Sn2S3Se (C2/m), +2% biaxial strain in the (001) plane | rMS-RPBEl | theoretical band gap E_g 1.03 eV
C10H4As2S2 (#14) | HSE06+D3(BJ) | theoretical band gap E_g 1.94 eV
CdHgZn2Te4 (#6) | HSE06 hybrid DFT | theoretical band gap E_g 1.26 eV
MgTaIr2 (#123) | HISS+SOC | theoretical band gap E_g 0.00 eV
SnSi3O6 (#146), R3 order with 54% unlike pairs | rev-vdW-DF2 | theoretical band gap E_g 1.26 eV
Nb2Se5 (#59), on the lattice of V2Se5 | HSE06+D3(BJ) | theoretical band gap E_g 0.00 eV
Cr3Si (#225) | LDA (VWN) | theoretical band gap E_g 0.00 eV; vs expt.: Cr3Si (A15, Pm-3n): band gap = 0 eV (metallic, no gap)
hexagonal close-packed Ru | OFR2 | theoretical band gap E_g 0.00 eV; vs expt.: band gap = 0 eV (hexagonal, a metal, no gap)
Hf3VCo4 (P4/mmm) | HSE06 hybrid DFT | theoretical band gap E_g 0.00 eV
KBa2O6I (R-3), +0.8% uniaxial strain along [11-20] | HSE12s (remark: doubtful: the cells may differ in a second way, such as a distortion that only some of them made, so their differences needn't come from the stated change) | theoretical band gap E_g 5.14 eV
C18H10Cl2O2S2 (#2), at 4 GPa | HSE06+D3 | theoretical band gap E_g 1.86 eV; vs expt.: C18H10Cl2O2S2 (P-1) at ambient pressure: optical gap = 2.08 eV (295 K, optical spectroscopy)
ZrPt2S6 (#12) | DFT-LDA | theoretical band gap E_g 0.81 eV
C14H14N4O4 (#2), -1.5% biaxial strain in the (001) plane | r²SCAN+rVV10 | theoretical band gap E_g 1.95 eV
Ge2N2O (#36), +2% uniaxial strain along [010], other dimensions held | PBE0@PBE | theoretical band gap E_g 4.95 eV
BeCd3Se2Te2 (Pmm2), on the lattice of BeHg3Se2Te2 | HSE06 hybrid DFT | theoretical band gap E_g 1.47 eV
WSSe (P-6m2), +1% biaxial strain in the (0001) plane, other dimensions held | HSE06 hybrid DFT | theoretical band gap E_g 0.95 eV; vs expt.: WSSe (P3m1): optical gap = 1.84 eV (film, 1 layer, photoluminescence band centre)